First-principles data

DFT-PBEsol run on Pb4MgSe5 in R-3m, rhombohedral finished: lowest zone-centre optic mode frequency (negative when imaginary) = 33.98 cm-1, average κ_L at 300 K = 1.018 W m-1 K-1, lattice thermal conductivity κ_⊥ (normal to c) at 300 K = 0.998 W m-1 K-1, c-axis lattice thermal conductivity at 300 K = 1.058 W m-1 K-1, isotropic average of the lattice thermal conductivity tensor at 300 K in the absence of isotopic disorder = 1.020 W m-1 K-1
DFT-PBEsol run on NbIrPb in F-43m, cubic (remark: without LO-TO splitting) finished: highest phonon wavenumber at q = 0 (without LO–TO splitting) = 182 cm-1
DFT-r2SCAN run on Ti2V3C4 in C2/m finished: cell length a = 9.797 angstrom, b-axis length = 2.959 angstrom, lattice parameter c = 7.273 angstrom, density ρ = 5.333 g/cm^3, ⟨d_NN⟩ = 2.021 angstrom, ∠(a, c) of the conventional cell = 118.8 deg
DFT-r2SCAN run on alpha-tungsten monoboride finished: resistivity ρ at 300 K = 15 μΩ cm; vs experimental value: WB (β, orthorhombic Bf CrB-type, Cmcm): resistivity 25 μΩ cm
DFT-r2SCAN run on AgTl3As2Se2 in P-4m2, tetragonal (remark: without LO-TO splitting) finished: highest phonon wavenumber at q = 0 (without LO–TO splitting) = 183 cm-1
DFT-r2SCAN run on Ag4Zn2InGa in Cmmm, orthorhombic, +1.5% uniaxial strain along [001] finished: lowest zone-centre optic mode frequency (negative when imaginary) = 12.46 cm-1
PBEsol+U+SOC run on CoV2O6 in C2/m finished: largest on-site spin moment = 2.721 Bohr magnetons, largest single-atom μ_orb (magnitude) = 0.188 Bohr magnetons; vs experimental value: ordered moment 4.77 μB (for Co, including a large orbital part, at 4 K, by neutron diffraction, on a powder)
optB88-vdW run on La2PdCuGe2 in P-6m2, hexagonal, +2.4% uniaxial strain along [1-100], other dimensions held finished: density of states N(E) averaged over approximately E_F ± 0.2 eV = 0.628 states/eV per atom